First-principles data

HSE06@PBE run on zinc-blende AlP (space group F-43m) finished: computed smallest direct gap = 4.157 eV; vs observed: smallest direct gap 3.62 eV
hybrid DFT (HSE06) run on wurtzite CdS (space group P63mc), at 1 GPa finished: computed smallest direct gap = 2.036 eV; vs observed: CdS (greenockite, P63mc) at ambient pressure: band gap 2.4 eV
AM05 run on GeSi3 (space group P3m1), +1.6% biaxial strain in the (0001) plane finished: computed smallest direct gap = 0.383 eV
GW (G0W0 from PBE) run on MgZnO2 (magnesium zinc oxide) (space group P3m1) finished: computed smallest direct gap = 3.562 eV; vs observed: MgZnO2 (alloy, P63mc): band gap 4.5 eV (film)
DFT-PBE run on Li2CN2 (space group I4/mmm) finished: computed smallest direct gap = 3.729 eV
HSE06@PBE run on delafossite AgInO2, +4.5% equibiaxial strain in (0001) finished: computed smallest direct gap = 2.492 eV; vs observed: unstrained AgInO2 (3-layer polytype, R-3m): smallest direct gap 3.0 eV (powder, diffuse reflectance)
WC run on α-MgH2, +4.5% shear deformation between [001] and [100] finished: computed smallest direct gap = 4.349 eV
B3LYP run on stannite-type Cu2ZnGeSe4 finished: computed smallest direct gap = 0.939 eV; vs observed: Cu2ZnGeSe4 (I-4): band gap 1.38 eV (powder, diffuse reflectance)
HSE06@PBE run on B2 RbI finished: computed smallest direct gap = 4.576 eV; vs observed: RbI (rocksalt, Fm-3m): band gap 6.1 eV
GW (G0W0 from PBEsol) run on LiF (lithium fluoride) (space group Fm-3m), at p = 3 GPa finished: computed smallest direct gap = 13.86 eV; vs observed: LiF (Fm-3m) at ambient pressure: band gap 13.6 eV (direct, at zone centre)
hybrid DFT (HSE06) run on Sc2AlN3 (space group Immm) finished: computed smallest direct gap = 2.890 eV
GLLB-SC run on Ruddlesden-Popper Ba2SnO4 (space group I4/mmm), uniaxial [001] strain of +1.6%, laterally clamped finished: computed smallest direct gap = 5.396 eV